{"formula": "Cd4SeTe3", "sg": "No. 115", "case": "cell parameters taken from Hg4SeTe3", "xc": "DFT-PBEsol", "θD^el [K]": 166.4}
{"formula": "WTeO6", "sg": "No. 123", "xc": "DFT (r2SCAN)", "θD^el [K]": 662.2}
{"formula": "RbAgS", "sg": "No. 129", "xc": "PBEsol+D3(BJ)", "θD^el [K]": 211.1}
{"formula": "fcc Sc", "xc": "MACE-MPA-0 (machine-learned potential)", "θD^el [K]": 334.6, "expt.": "Sc (phase not stated): Debye temperature 360 K (calorimetric, from low-temperature heat capacity)"}
{"formula": "bcc Fe", "xc": "revPBE", "θD^el [K]": 443.0, "expt.": "Debye temperature 470 K (α (bcc), ferromagnetic)"}
{"formula": "AuTa", "sg": "No. 123", "xc": "DFT-PBEsol", "θD^el [K]": 276.6}
{"formula": "AgAu3O2", "sg": "No. 166", "xc": "AM05", "θD^el [K]": 120.2}
{"formula": "GaIn4As5", "sg": "No. 8", "xc": "PET-OMAD-S (machine-learned potential)", "θD^el [K]": 239.4}
{"formula": "MgCd2SeTe2", "sg": "No. 156", "xc": "DFT-PBE", "θD^el [K]": 173.5}
{"formula": "beta-Co", "xc": "DFT-PBEsol", "θD^el [K]": 546.4, "expt.": "Debye temperature 410 K (cubic)"}
{"formula": "YLiOS", "sg": "No. 156", "xc": "DFT-PBE", "θD^el [K]": 362.1}
{"formula": "In3GaN2As2", "sg": "No. 25", "xc": "PET-MAD-S 1.6 (machine-learned potential)", "θD^el [K]": 303.4}
{"formula": "TiNbCN", "sg": "P4/mmm", "xc": "DFT-PBEsol", "θD^el [K]": 826.3}
{"formula": "TiNb", "sg": "No. 65", "xc": "MACE-MPA-0 (machine-learned potential)", "θD^el [K]": 195.2, "expt.": "Ti0.5Nb0.5 (alloy): Debye temperature 236 K (calorimetric, read from smoothed curve through measured alloy data)"}
{"formula": "rock-salt GaAs", "sg": "Fm-3m", "xc": "GFN1-xTB (tight binding)", "θD^el [K]": 239.6, "expt.": "GaAs (zincblende, F-43m): Debye temperature 344 K (300 K)"}
{"formula": "Mg2GeSiO6", "sg": "No. 146", "xc": "DFT-PBE", "θD^el [K]": 766.5}
{"formula": "rock-salt NbN", "xc": "MACE-MPA-0 (machine-learned potential)", "θD^el [K]": 426.6, "expt.": "Debye temperature 363 K (calorimetric, heat capacity)"}
{"formula": "Zn4TeSe2S", "sg": "No. 111", "xc": "DFT-PBEsol", "θD^el [K]": 272.6}
{"formula": "alpha-quartz SiO2", "sg": "P3221", "xc": "non-SCC DFTB (tight binding)", "θD^el [K]": 504.2, "expt.": "Debye temperature 602 K (hexagonal, from elastic constants, from elastic data)"}
{"formula": "InBPAs", "sg": "No. 160", "xc": "PBE+D3(BJ)", "θD^el [K]": 374.9}
{"formula": "CaPbTi2O6", "sg": "No. 25", "xc": "DFT-PBE", "θD^el [K]": 376.8}
{"formula": "Co2FeMg", "sg": "Fm-3m", "xc": "DFT-PBE", "θD^el [K]": 449.1}
{"formula": "CSi7", "sg": "No. 115", "xc": "DFT (r2SCAN)", "θD^el [K]": 711.5}
{"formula": "BeSe", "sg": "No. 225", "xc": "PBEsol+D3", "θD^el [K]": 527.1}
{"formula": "WO3", "sg": "Pm-3m", "xc": "PET-OMAD-S (machine-learned potential)", "θD^el [K]": 584.9, "expt.": "WO3 (phase not stated): Debye temperature 380 K (1 to 55 K, calorimetric, heat capacity)"}
{"formula": "Sc3Y2GaN6", "sg": "No. 146", "xc": "DFT-PBE", "θD^el [K]": 458.6}
{"formula": "CdSnAs2", "sg": "No. 115", "xc": "DFT-PBEsol", "θD^el [K]": 215.1, "expt.": "CdSnAs2 (I-42d): Debye temperature 223 K (from elastic constants)"}
{"formula": "NbP", "sg": "P-6m2", "case": "on the lattice of MoP", "xc": "DFT-PBEsol", "θD^el [K]": 589.2}
{"formula": "wurtzite ZnO", "sg": "No. 186", "xc": "MACE-MPA-0+D3(BJ) (machine-learned potential)", "θD^el [K]": 386.7, "expt.": "Debye temperature 400 K (wurtzite, 300 K)"}
{"formula": "Sn3Si5", "sg": "No. 35", "xc": "DFT-PBEsol", "θD^el [K]": 348.2}
{"formula": "Al5PAs2Sb2", "sg": "No. 44", "xc": "SevenNet-l3i5 (machine-learned potential)", "θD^el [K]": 306.4}
{"formula": "TiFeSb", "sg": "No. 216", "xc": "DFT-PBEsol", "θD^el [K]": 339.0}